crystal & symmetry & case & measured & theory & remark & result \\
\hline
rock salt NiO & - & -0.75% biaxial strain in the (001) plane & unstrained NiO (rock salt, Fm-3m): ordered moment 2 μB (for Ni) & rev-vdW-DF2 & not the ground state & density of states within about 0.2 eV of the Fermi level 0.921 states/eV per atom; mean Fermi velocity 3.586 10⁵ m/s; spin polarisation near the Fermi level -20.86 %; largest spin moment on one atom 0.872 μB; energy relative to the unstrained cell 0.081 meV/atom; mean in-plane stress, positive in tension -1.418 GPa \\
GeBiSbSe$_4$ & I$\bar{4}$m2 & - & - & LDA & doubtful: it includes the strain energy of another functional's geometry & energy of formation -0.13 eV/atom \\
anatase TiO$_2$ & I4$_1$/amd & - & volume 11.36 Å³/atom (diffraction) & rev-vdW-DF2 & - & volume 11.5 Å³/atom \\
Ag$_2$SnCl$_6$ & Fm$\bar{3}$m & - & - & SevenNet-0 (machine-learned potential) & - & volume 26.4 Å³/atom \\